Calculated properties

When PtRu (space group R-3m, #166) (+1% (0001) biaxial strain) is calculated with TPSS, the average volume per atom is 14.6 Å3/atom.
We ran DFT-PBEsol on CuNiCo2 (space group Cm, #8) and found that its average distance from the Ni site to its 12 nearest neighbors is 2.473 angstrom.
When Ti2NbMoS8 (space group C2/m) (+1% biaxial strain in the (100) plane) is calculated with DFT-PBEsol, the first-shell Nb bond distance (max.) is 2.449 angstrom and the strain component in the direction normal to (100) is -0.862 %.
We ran WC on MoTaHfC3 (space group P-3m1, #164) (uniaxial strain ε = -2.25% along [11-20]) and found that its electronic DOS in a window of about ±0.4 eV centered on the Fermi energy is 0.346 states/eV per atom.
When PtSnS4 (space group P-3m1, #164) (+2.25% (0001) biaxial strain) is calculated with PBE0, the calculated Eg (direct) is 2.517 eV.
We ran DFT-PBE on ScInN2 (space group Cm) (remark: doubtful) and found that its electron effective mass is 0.34 m0.
We ran DFT-PBEsol on Ni2CoIrSi4 (space group Pm, #6) (-1.2% (001) biaxial strain) and found that its average volume per atom is 12.2 Å3/atom.
We ran DFT-PBE on Mg2Zn4SSe5 (space group P3m1) (+0.8% biaxial strain in the (0001) plane) and found that its lattice parameter along the a axis is 4.104 angstrom, its lattice parameter c is 20.02 angstrom, its mass density is 4.192 g cm⁻³, its mean NN distance is 2.482 angstrom, its shortest Mg–neighbor distance in the first coordination shell is 2.547 angstrom and its first-shell Mg bond distance (max.) is 2.604 angstrom.
We ran DFT-PBEsol on Mn4Te3Se (space group Pm-3m, #221) (remark: not the ground state) and found that its magnetization M is 2.20 μB per atom.
We ran DFT-PBE on MnLa2Si2 (space group Pbam, #55) and found that its magnetization M is 0.71 μB per atom.
We ran PET-OMat-S (machine-learned potential) on AlGa4InAs6 (space group P3m1, #156) (remark: without LO-TO splitting) and found that its highest optical phonon frequency at Γ is 349 1/cm.
We ran DFT-PBEsol on Lu3LaO6 (space group P3m1, #156) and found that its mass density is 9.442 g cm⁻³, its mean NN distance is 2.256 angstrom, its lattice parameter along the a axis is 3.653 angstrom, its lattice parameter c is 11.56 angstrom and its average distance from the Lu site to the atoms in its nearest-neighbour shell is 2.244 angstrom.
When hcp Au (ε_biax = +1.6% in the (11-20) plane, all other strains zero) is calculated with EAM (force field) (remark: without LO-TO splitting), the highest optical phonon frequency at Γ is 115 1/cm.
We ran MACE-MPA-0 (machine-learned potential) on AlCu (space group P4/mmm) (+2.25% biaxial strain in the (001) plane, other dimensions held) (remark: without LO-TO splitting) and found that its highest optical phonon frequency at Γ is 207 1/cm.
We ran PBE+D3(BJ) on rhombohedral Sb2Se3 (space group R-3m, #166) and found that its mass density is 6.069 g cm⁻³, its mean NN distance is 2.837 angstrom, its lattice parameter along the a axis is 4.028 angstrom, its lattice parameter c is 28.06 angstrom and its average distance from the Sb site to its 6 nearest neighbors is 2.891 angstrom. When Sb2Se3 (R-3m) is measured, a = 4.02 Å (film, 15 nm, RHEED). When Sb2Se3 (orthorhombic, Pnma) is measured, the density is 5.8 g/cm³.
We ran PET-OMAD-S (machine-learned potential) on ZrTa2N3 (space group P-62m, #189) and found that its average volume per atom is 11.6 Å3/atom.
When FeNaS2O8 (space group P-3m1, #164) is calculated with PBE+U, the average volume per atom is 13.2 Å3/atom.
When MoPtTe4 (space group P2/m, #10) (under an applied pressure of 1 GPa) is calculated with rev-vdW-DF2, the electronic DOS in a window of about ±0.2 eV centered on the Fermi energy is 0.687 states/eV per atom.
We ran DFT-PBE on Sc6GaC2Bi (space group P4/mmm, #123) and found that its electronic DOS in a window of about ±0.2 eV centered on the Fermi energy is 0.502 states/eV per atom.
When AlGaO3 (space group R32, #155) (+0.5% (0001) biaxial strain) is calculated with DFT-PBEsol, the lattice parameter along the a axis is 4.918 angstrom, the lattice parameter c is 13.19 angstrom, the mass density is 5.218 g cm⁻³, the mean NN distance is 1.902 angstrom, the shortest Al–neighbor distance in the first coordination shell is 1.879 angstrom and the first-shell Al bond distance (max.) is 1.986 angstrom.
We ran DFT (LDA) on NbTaCN (space group Pm, #6) and found that its electronic DOS in a window of about ±0.2 eV centered on the Fermi energy is 0.592 states/eV per atom.
When AlCdS2Cl (space group P2/m, #10) (under an applied pressure of 4.5 GPa) is calculated with DFT-r2SCAN, the average volume per atom is 21.1 Å3/atom.
We ran HSE06@PBE on gamma-Ge3N4 (space group Fd-3m, #227) (+2% (111) biaxial strain) and found that its calculated Eg (direct) is 2.994 eV.
When Zn2CdMgS4 (space group Amm2, #38) is calculated with PET-OMat-S (machine-learned potential), the lowest zone-center optical phonon frequency (negative if imaginary) is 56.62 1/cm.